DFT results

DFT (LDA) predicts that a 2D sheet of titanium trisulfide has a calculated band gap E_g of 0.18 eV. DFT-PBE predicts that SiO2 in P6222 (+1.5% biaxial strain in the (10-10) plane) has an atomic volume of 14.2 Å³/atom. Experimentally, unstrained SiO2 (P6222) has a volume of 13.23 Å³/atom (diffraction).